DFT results

Q: What does optB86b-vdW give for 1T-niobium(IV) telluride (P-3m1, No. 164)?
A: The density of states within about 0.2 eV of the Fermi energy is 0.688 states/eV per atom and the average band velocity magnitude at EF is 4.307 10⁵ m/s.

Task: estimate the LDA result for CaGa3Al4 (P4/mmm, No. 123).
Answer: average volume per atom 19 Å³ per atom

As measured, MgZn2O3 (alloy, P63mc) has a band gap of 3.99 eV (film, optical transmission).
Task: estimate the RS-DDH result for MgZn2O3 (I-4m2, No. 119) (-2% biaxial strain in the (001) plane).
Answer: calculated Eg 3.8 eV

Task: estimate the PBE0 result for Li2MgCl2Br2 (Cmmm, No. 65).
Answer: calculated direct band gap 7.002 eV